{"compound": "ZnCl2", "system": "sheet, +1% biaxial strain in its plane", "method": "revPBE+D3(BJ)", "ionization potential [eV]": 7.78}
{"compound": "NaTaSeS", "space_group": "P-6m2", "method": "MS2", "remark": "doubtful: it includes the strain energy of another functional's geometry", "formation energy [eV per atom]": -1.12}
{"compound": "Sn2AlTaO6", "space_group": "P4/mmm", "method": "DFT-LDA", "calculated band gap [eV]": 0.95}
{"compound": "K2WAgBr6", "space_group": "Fm-3m", "method": "DFT (PBEsol)", "lattice constant a [Å]": 10.57, "density [g/cm³]": 4.774, "mean distance to the nearest neighbour [Å]": 2.802, "shortest distance from K to its first shell of neighbours [Å]": 3.739, "longest distance from K to its first shell of neighbours [Å]": 3.739}
{"compound": "Cs2Cd3N2Se", "space_group": "P6/mmm", "method": "MACE-MPA-0 (machine-learned potential)", "elastic constant C44 [GPa]": 1.94}
{"compound": "KLaHf2O6", "space_group": "I-42m", "system": "under uniaxial strain of +1.5% in the [001] direction", "method": "DFT (PBEsol)", "energy relative to the unstrained cell [meV/atom]": 2.608, "uniaxial stress, positive in tension [GPa]": 4.091}
{"compound": "ordered WS1.25Se0.75", "space_group": "Cm", "system": "under uniaxial strain of -0.5% in the [001] direction", "method": "GFN1-xTB (tight binding)", "remark": "doubtful", "mean electron effective mass [electron masses]": 0.89}
{"compound": "Ru", "system": "external pressure of 2.5 GPa", "experiment": "Ru (P63/mmc) at ambient pressure: a = 2.706, c = 4.282 Å (polycrystal, X-ray diffraction); Ru (hexagonal, P63/mmc) at ambient pressure: density = 12.4 g/cm³", "method": "DFT (PBEsol)", "lattice constant a [Å]": 2.685, "lattice constant c [Å]": 4.233, "density [g/cm³]": 12.70, "mean distance to the nearest neighbour [Å]": 2.624, "shortest distance from Ru to its first shell of neighbours [Å]": 2.624, "longest distance from Ru to its first shell of neighbours [Å]": 2.685}
{"compound": "2H-Ag", "experiment": "volume = 17.81 Å³/atom (diffraction)", "method": "SevenNet-0 (machine-learned potential)", "volume [Å³ per atom]": 18.1}
{"compound": "α-cristobalite GeO2", "space_group": "P41212", "system": "-0.5% uniaxial strain along [110]", "experiment": "unstrained GeO2 (P42/mnm): volume = 9.22 Å³/atom (diffraction)", "method": "DFT-LDA", "volume [Å³ per atom]": 12.9}
{"compound": "Ge5S2Se3", "space_group": "C2/m", "system": "at 1 GPa", "method": "DFT (PBEsol)", "volume [Å³ per atom]": 20.2}
{"compound": "Cu", "space_group": "Fm-3m", "experiment": "density = 8.9 g/cm³ (fcc, 298 K), a = 3.61 Å (fcc, 298 K)", "method": "DFT-LDA", "density [g/cm³]": 9.646, "mean distance to the nearest neighbour [Å]": 2.492, "lattice constant a [Å]": 3.524, "mean distance from the Cu site to its 12 nearest neighbours [Å]": 2.492}
{"compound": "IrCo2Al", "space_group": "Immm", "system": "under uniaxial strain of -1% in the [100] direction", "method": "DFT (PBEsol)", "mean Fermi velocity [10⁵ m/s]": 2.309, "spin polarisation near the Fermi level [%]": -50.93, "largest spin moment on one atom [μB]": 1.527, "energy relative to the unstrained cell [meV/atom]": 0.775, "uniaxial stress, positive in tension [GPa]": -2.254}
{"compound": "C15 CaNi2", "space_group": "Fd-3m", "method": "r2SCAN meta-GGA", "density of states within about 0.2 eV of the Fermi level [states/eV per atom]": 0.862, "shear modulus (Hill average) [GPa]": 43.52, "Young's modulus (Hill average) [GPa]": 114.2, "elastic constant C11 [GPa]": 148.8, "elastic constant C12 [GPa]": 77.77, "elastic constant C44 [GPa]": 49.88}
{"compound": "ordered Ge0.625Si0.375", "space_group": "P3m1", "method": "GFN1-xTB (tight binding)", "remark": "without LO-TO splitting", "highest zone-center phonon frequency [cm⁻¹]": 427}
{"compound": "Ru2Co2Cu3Al7", "space_group": "P4mm", "method": "DFT (PBE)", "calculated band gap [eV]": 0.00}
{"compound": "Sr2Zr7O16", "space_group": "R-3", "method": "HSE06@PBE", "calculated band gap [eV]": 6.01}
{"compound": "Ba3Si6N2O12", "space_group": "P-3", "system": "under uniaxial strain of +2% in the [1-100] direction", "method": "r2SCAN meta-GGA", "energy relative to the unstrained cell [meV/atom]": 2.187, "uniaxial stress, positive in tension [GPa]": 2.725}
{"compound": "ordered Cd0.5Zn0.5S", "space_group": "R3m", "method": "PET-OMat-S (machine-learned potential)", "remark": "without LO-TO splitting", "highest zone-center phonon frequency [cm⁻¹]": 309}
{"compound": "Sc2In3GaN6", "space_group": "P4mm", "system": "under uniaxial strain of +1.2% in the [001] direction", "method": "DFT (PBE)", "volume [Å³ per atom]": 12.2}
{"compound": "RuPdNi2Si4", "space_group": "Pm", "system": "+2.25% uniaxial strain along [010]", "method": "DFT (PBEsol)", "density of states within about 0.2 eV of the Fermi level [states/eV per atom]": 0.290, "energy relative to the unstrained cell [meV/atom]": 2.515, "uniaxial stress, positive in tension [GPa]": 2.367}
{"compound": "chalcopyrite MgSiP2", "experiment": "volume = 20.65 Å³/atom (diffraction)", "method": "DFT-LDA", "volume [Å³ per atom]": 20.4}
{"compound": "Pd4GeSi3", "space_group": "Pm", "method": "PET-OMat-S (machine-learned potential)", "formation energy [eV per atom]": -0.50}
{"compound": "BaIn2P2", "space_group": "P63/mmc", "method": "GW (G0W0 from PBE)", "calculated smallest direct gap [eV]": 0.603}
{"compound": "WTiMo2Se8", "space_group": "Pm", "method": "r2SCAN+rVV10", "remark": "doubtful: it includes the strain energy of another functional's geometry", "formation energy [eV per atom]": -0.71}
{"compound": "Bi2S3", "space_group": "R-3m", "system": "(0001) in-plane biaxial strain of +1.5%, no out-of-plane cell relaxation", "method": "PET-MAD-S 1.6+D3(BJ) (machine-learned potential)", "remark": "without LO-TO splitting", "highest zone-center phonon frequency [cm⁻¹]": 263}
{"compound": "TiGeO4", "space_group": "P-421m", "system": "-1.5% biaxial strain in the (001) plane", "method": "rigid-ion Morse (force field)", "energy relative to the unstrained cell [meV/atom]": 6.875, "mean in-plane stress, positive in tension [GPa]": -7.531}
{"compound": "Sc3In3AlN7", "space_group": "Cm", "system": "(001) in-plane biaxial strain of +3%, no out-of-plane cell relaxation", "method": "r2SCAN meta-GGA", "hole mass (harmonic mean over directions) [m_e]": 0.822, "energy relative to the unstrained cell [meV/atom]": 29.14, "mean in-plane stress, positive in tension [GPa]": 12.92}
{"compound": "ordered Sc0.75In0.25N", "space_group": "P4/mmm", "system": "under uniaxial strain of +2% in the [100] direction", "method": "DFT (PBEsol)", "lowest optical phonon at the zone centre (negative if imaginary) [cm⁻¹]": 116.3}
{"compound": "Li2HgSn", "space_group": "F-43m", "method": "PET-MAD-S 1.6 (machine-learned potential)", "lowest optical phonon at the zone centre (negative if imaginary) [cm⁻¹]": 100.8}
{"compound": "Pt3Fe", "space_group": "Pm-3m", "system": "lattice parameters set to Ni3Fe values", "experiment": "unstrained Pt3Fe (Cu3Au type, Pm-3m): ordered moment = 3.3 μB (for Fe, atomically ordered, neutron diffraction)", "method": "r2SCAN meta-GGA", "density of states within about 0.2 eV of the Fermi level [states/eV per atom]": 0.869, "mean Fermi velocity [10⁵ m/s]": 4.400, "spin polarisation near the Fermi level [%]": -38.55, "largest spin moment on one atom [μB]": 2.932}
{"compound": "ordered Ba0.5Sr0.5MnO3", "space_group": "P4/mmm", "method": "DFT (PBEsol)", "remark": "not the ground state", "formation energy [eV per atom]": -2.29}